Calculated properties

| Formula | Space group | Theory | Theoretical electronic band gap [eV] | experimental value |
|---|---|---|---|---|
| MgMn₅Te₈ | P3̄m1 | HSE06 | 0.63 | - |
| In₂AlClF₄ | P4/mmm | HSE06 | 2.78 | - |
| CsCuZrTe₃ | Cmcm | HSE06 | 0.20 | - |
| TaO₂ | P2₁/c | HSE06 | 0.65 | TaO2 (P42/mnm): band gap 0.3 eV (film, spectroscopic ellipsometry) |
| LiAlO2 | P63mc | DD-r2SCANH | 10.69 | - |
| LiLuO₂ | Pmmn | PBE0 | 6.64 | - |
| LuOI | Pmmn | GW (G0W0 from r2SCAN) | 5.43 | - |
| LiGaTe₂ | P4₁2₁2 | r2SCAN+D4 | 1.72 | LiGaTe2 (chalcopyrite, I-42d): band gap 2.41 eV (single crystal, 298 K) |
| PdO2 | P63mc | optB86b-vdW | 1.01 | - |
| BPS₃ | R3 | r2SCANh | 3.60 | - |
| BeMoO4 | P63 | HSE06 | 5.48 | - |
| WI₂Cl₄ | Cm | HSEsol | 1.14 | - |
| LiCaN | Pnma | HSE06 with spin-orbit coupling | 2.40 | - |
| KCoNiAs₂ | I4̄m2 | r2SCAN | 0.00 | - |
| KV₂O₄ | Pmmn | r2SCANh | 1.11 | - |
| LiLa₂OsO₆ | C2/m | HSE06 | 2.46 | - |
| BaSrZrTiO6 | P4/nmm | HSE06 | 3.95 | - |
| Li₇O₂N | R3m | HSE06 | 3.27 | - |
| LiAl(CO₃)₂ | R3̄ | HSE06 | 6.86 | - |
| TlAgSe | F4̄3m | HSE06 | 0.48 | - |
| AlBO₃ | C2/c | r2SCAN | 7.46 | - |
| Li10Pd3Si2 | Cm | r2SCAN+rVV10 | 0.00 | - |
| Pb₃ZrF₁₀ | Pnma | PBE0 | 7.13 | - |
| K₂Cd₂Te₃ | Imm2 | r2SCAN | 1.26 | K2Cd2Te3 (P21/c): band gap 1.93 eV (optical) |
| EuLuCuTe₃ | Cmcm | r2SCAN+rVV10 | 0.18 | - |
| Sr₂Sn | Fm3̄m | HSE06 | 0.91 | - |
| SbAsO₃ | P2₁/c | HSE06 | 4.35 | - |
| Ba₂PdWO₆ | Fm3̄m | HSE06 | 3.30 | - |
| KAu₂As | I4₁/amd | r2SCAN+rVV10 | 0.00 | - |
| CsZnAlSe3 | P2221 | r2SCAN | 2.11 | - |
| TlGaTe₂ | I4/mcm | HSE06 | 1.01 | band gap 1.2 eV (indirect) |
| BaScS₂Cl | Pnma | HSE06 | 2.05 | - |